Compound & Symmetry & Case & measured & Method & Remark & Result \\
\hline
ZnSiAs$_2$ (zinc silicon arsenide) & R3m, rhombohedral & at a pressure of 1.5 GPa & - & MGGAC & - & DOS near E$_F$ (about ±0.2 eV) 0.039 states/eV per atom \\
rock-salt CaO & Fm-3m & +1.5% uniaxial strain along [110] & unstrained CaO (NaCl structure, Fm-3m): smallest direct gap 6.88 eV (2 K, at X) & HSE06 & - & calculated minimum direct band gap 5.630 eV \\
MgCd2ZnSe4 & P-42m & - & - & PBEsol & - & bulk modulus B 54 GPa \\
Ca2MgSe3 & Cc & - & - & MACE-MPA-0 (machine-learned potential) & - & bulk modulus B 35 GPa \\
KBeAs & P-6m2 & - & - & PBEsol & doubtful & static ε$_r$ 9.7 \\
CdPtNiZn & I-4m2, tetragonal & - & - & PBEsol & - & enthalpy of formation -0.24 eV/atom \\
Ag$_4$InBi$_3$Sb$_4$ & Pm, monoclinic & - & - & PBEsol & - & DOS near E$_F$ (about ±0.4 eV) 0.417 states/eV per atom \\
Pb$_5$SnS$_4$Se$_2$ & P-3m1, trigonal & - & - & SevenNet-l3i5 (machine-learned potential) & - & bulk modulus B 51 GPa \\
MgLi$_2$SiTe$_4$ & I-42m, tetragonal & - & - & OFR2 & - & conduction-band effective mass 0.38 m₀ \\
CdCo$_3$O$_4$ & R-3m, rhombohedral & - & - & PET-OMat-S (machine-learned potential) & not the ground state & lowest zone-center optical phonon frequency (negative if imaginary) 82.25 1/cm \\
CsSnSbBr$_6$ & P312, trigonal & - & - & MACE-MPA-0 (machine-learned potential) & - & volume per atom 46.6 Å^3/atom \\
ScAsO$_3$ & R3m, rhombohedral & - & - & r2SCAN & without LO-TO splitting & ω$_{max}$(Γ) 750 1/cm \\
ordered K$_{0.5}$Na$_{0.5}$GeH$_3$ & Pm, monoclinic & - & - & r2SCAN & - & average high-frequency dielectric constant 3.666; directionally averaged long-wavelength refractive index 1.915 \\
ordered Mg$_{0.4}$Cd$_{0.2}$Zn$_{0.4}$Se & I-4m2, tetragonal & - & - & MACE-MPA-0 (machine-learned potential) & - & enthalpy of formation -0.91 eV/atom \\
ScSe (scandium monoselenide) & P-6m2, hexagonal & - & - & vdW-DF-cx & - & enthalpy of formation -1.61 eV/atom \\
silicon-III & - & (110)-plane biaxial strain: +1% & - & r2SCAN & - & ΔE vs. the undeformed cell 2.386 meV atom⁻¹; mean in-plane stress σ$_∥$ (positive = tensile) 2.098 GPa \\
Zr$_2$N$_2$Te & P6$_3$/mmc, hexagonal & at a pressure of 5 GPa & - & r2SCAN & without LO-TO splitting & ω$_{max}$(Γ) 614 1/cm \\
orthorhombic lanthanum lutetium oxide & - & under uniaxial strain of +1% in the [100] direction & LaLuO3 (Pnma): optical gap 5.6 eV (at an unstated temperature, on a single crystal) & HSEsol & - & calculated minimum direct band gap 6.236 eV \\
Co$_4$Ti$_3$Ni & Im-3m, cubic & - & - & PBEsol & without LO-TO splitting & ω$_{max}$(Γ) 320 1/cm \\
ordered In$_{0.75}$Al$_{0.25}$As$_{0.5}$Sb$_{0.5}$ & Cmm2, orthorhombic & under uniaxial strain of +1% in the [010] direction & - & HSE06 & - & lowest zone-center optical phonon frequency (negative if imaginary) 48.00 1/cm \\
BaCa3Pb8 & R32 & - & - & HISS & - & DOS near E$_F$ (about ±0.4 eV) 0.341 states/eV per atom \\
CsKAg2ZrS4 & P2 & +1.2% biaxial strain in the (010) plane & - & PBEsol & - & ΔE vs. the undeformed cell 1.373 meV atom⁻¹; mean in-plane stress σ$_∥$ (positive = tensile) 0.664 GPa \\
LiNbO3-type zinc metagermanate & - & under uniaxial strain of +1% in the [11-20] direction & - & r2SCAN & - & volume per atom 9.5 Å^3/atom \\
PdNiAgIn$_2$ & P3m1, trigonal & - & - & MACE-MPA-0 (machine-learned potential) & - & lowest zone-center optical phonon frequency (negative if imaginary) 75.97 1/cm \\
ordered Mg$_{0.5}$Zn$_{0.5}$Se & R3m, rhombohedral & (0001)-plane biaxial strain: -2.4% & - & PBEsol & - & volume per atom 23.4 Å^3/atom \\
TiCuGeSi & P4/nmm, tetragonal & - & - & r2SCAN & - & calculated bandgap energy 0.00 eV \\
cubic inverse perovskite Ca$_3$GeO & - & - & - & PET-OMat-S (machine-learned potential) & - & lowest zone-center optical phonon frequency (negative if imaginary) 104.4 1/cm \\
Co2C & Pnnm & - & volume 9.38 Å³/atom (diffraction) & MACE-MPA-0 (machine-learned potential) & - & volume per atom 9.1 Å^3/atom \\
SrPt$_2$GeAl & I-4m2, tetragonal & - & - & PBEsol & - & bulk modulus B 106 GPa \\
CsInBr$_3$ & Fm-3m, cubic & - & - & PBEsol & without LO-TO splitting & ω$_{max}$(Γ) 158 1/cm \\
InScCu$_4$ & F-43m, cubic & - & - & HISS & - & volume per atom 14.7 Å^3/atom \\
Sr$_2$AsI & R-3m, rhombohedral & - & - & HSE06 & - & calculated minimum direct band gap 2.362 eV \\